{"compound": "InNbO6Sr2", "space_group": "Fm-3m", "method": "HSE06@PBE", "theoretical smallest valence-to-conduction band gap at the same k-point [eV]": 5.631}
{"compound": "LiNbO3", "space_group": "P4mm", "method": "GW (G0W0@PBE)", "theoretical smallest valence-to-conduction band gap at the same k-point [eV]": 4.209, "experimental value": "LiNbO3 (R3c): smallest direct gap 3.9 eV (single crystal, 298 K, direct transition)"}
{"compound": "S5Se3W4", "space_group": "Pm", "system": "biaxially strained by +0.5% in the (001) plane", "method": "LDA", "theoretical smallest valence-to-conduction band gap at the same k-point [eV]": 1.123}
{"compound": "Al6P5As", "space_group": "P-4m2", "method": "PBE+D3(BJ)", "theoretical smallest valence-to-conduction band gap at the same k-point [eV]": 1.453}
{"compound": "Sn3S5Se", "space_group": "P3m1", "system": "-2.25% biaxial strain in the (0001) plane", "method": "LDA (VWN)", "theoretical smallest valence-to-conduction band gap at the same k-point [eV]": 1.036}
{"compound": "GeO7Sc2Ti", "space_group": "Cm", "system": "at the lattice parameters of Sc2GeSiO7", "method": "HSEsol", "theoretical smallest valence-to-conduction band gap at the same k-point [eV]": 6.223}
{"compound": "tetragonal BaC2", "space_group": "I4/mmm", "method": "HSE06@PBE", "theoretical smallest valence-to-conduction band gap at the same k-point [eV]": 3.336}
{"compound": "CdMg2S3SeZn", "space_group": "Cm", "method": "PBE0@PBE", "theoretical smallest valence-to-conduction band gap at the same k-point [eV]": 3.737}
{"compound": "CdMg3S2Se2", "space_group": "P3m1", "system": "under an applied pressure of 8 GPa", "method": "PBE", "theoretical smallest valence-to-conduction band gap at the same k-point [eV]": 1.966}
{"compound": "SnGeO4", "space_group": "P-421m", "method": "PBEsol", "theoretical smallest valence-to-conduction band gap at the same k-point [eV]": 0.980}
{"compound": "Hf3O8Zr", "space_group": "P-4m2", "method": "HSE06@PBE", "theoretical smallest valence-to-conduction band gap at the same k-point [eV]": 6.334}
{"compound": "Te2W", "system": "freestanding sheet, strained -0.75% along both in-plane axes", "method": "HSE06@PBE", "remark": "doubtful: the step to a band edge, which was taken from another method's bands, may not hold here", "theoretical smallest valence-to-conduction band gap at the same k-point [eV]": 1.698}
{"compound": "NiSbY", "space_group": "F-43m", "method": "PBEsol", "theoretical smallest valence-to-conduction band gap at the same k-point [eV]": 1.270}
{"compound": "CdPb3Se4", "space_group": "C2/m", "method": "WC", "theoretical smallest valence-to-conduction band gap at the same k-point [eV]": 0.752}
{"compound": "Hf3TiO8", "space_group": "Cmmm", "method": "HSE06", "theoretical smallest valence-to-conduction band gap at the same k-point [eV]": 3.150}
{"compound": "diamond (C)", "method": "GW (G0W0@PBE)", "theoretical smallest valence-to-conduction band gap at the same k-point [eV]": 7.352, "experimental value": "smallest direct gap 7.3 eV (diamond, Γ25'v to Γ15c)"}
{"compound": "PbS2Zn", "space_group": "P6_3mc", "method": "r2SCAN+rVV10", "theoretical smallest valence-to-conduction band gap at the same k-point [eV]": 2.131}
{"compound": "BrClNa2", "space_group": "R-3m", "system": "biaxially strained by -1% in the (10-10) plane", "method": "PBE0@PBE", "theoretical smallest valence-to-conduction band gap at the same k-point [eV]": 6.117}
{"compound": "AlGaO3", "space_group": "Cm", "system": "biaxially strained by +1% in the (001) plane", "method": "HSE06@PBE", "theoretical smallest valence-to-conduction band gap at the same k-point [eV]": 4.708, "experimental value": "AlGaO3 (alloy, R-3c): band gap 6.45 eV (film, XPS energy-loss onset)"}
{"compound": "wurtzite ClCu", "method": "HSE06+D3(BJ)", "theoretical smallest valence-to-conduction band gap at the same k-point [eV]": 2.438, "experimental value": "ClCu (F-43m): band gap 3.3 eV"}
{"compound": "OPb", "system": "freestanding sheet, strained -0.5% along both in-plane axes", "method": "HSE06", "theoretical smallest valence-to-conduction band gap at the same k-point [eV]": 3.440}
{"compound": "KGe3P3", "space_group": "Pmc21", "system": "+2.4% biaxial strain in the (001) plane, other dimensions held", "method": "HSE03", "theoretical smallest valence-to-conduction band gap at the same k-point [eV]": 1.591}
{"compound": "diamond cubic Si", "method": "GW (G0W0@PBE)", "theoretical smallest valence-to-conduction band gap at the same k-point [eV]": 3.199, "experimental value": "smallest direct gap 3.4 eV (300 K)"}
{"compound": "Hf2S3Se", "system": "sheet, +3% uniaxial strain in its plane, at right angles to a shortest lattice vector, other dimensions held", "method": "PBE", "theoretical smallest valence-to-conduction band gap at the same k-point [eV]": 1.069}
{"compound": "BaO", "space_group": "P4/nmm", "method": "r2SCAN+rVV10", "theoretical smallest valence-to-conduction band gap at the same k-point [eV]": 3.838, "experimental value": "BaO (NaCl type, Fm-3m): smallest direct gap 3.98 eV (single crystal, 2 K, direct gap at X point)"}
{"compound": "Al2LaO6Sc", "space_group": "R32", "method": "PW91", "theoretical smallest valence-to-conduction band gap at the same k-point [eV]": 3.830}
{"compound": "Bi4GeSnTe8", "system": "freestanding sheet", "method": "HSE06@PBE", "theoretical smallest valence-to-conduction band gap at the same k-point [eV]": 0.790}
{"compound": "Ga2Mg2O5", "space_group": "P2_1/m", "method": "RPBE+D3", "theoretical smallest valence-to-conduction band gap at the same k-point [eV]": 2.748}
{"compound": "scheelite-type O4SiZr", "method": "LDA", "theoretical smallest valence-to-conduction band gap at the same k-point [eV]": 4.185}
{"compound": "N2Sr2Zn", "space_group": "I4/mmm", "method": "GLLB-SC", "theoretical smallest valence-to-conduction band gap at the same k-point [eV]": 2.362}
{"compound": "BiLi2O6Sb", "space_group": "R3", "method": "PBE+U", "theoretical smallest valence-to-conduction band gap at the same k-point [eV]": 1.326}
{"compound": "SiGe", "space_group": "Pmma", "system": "-3% biaxial strain in the (100) plane", "method": "HSEsol", "theoretical smallest valence-to-conduction band gap at the same k-point [eV]": 0.369}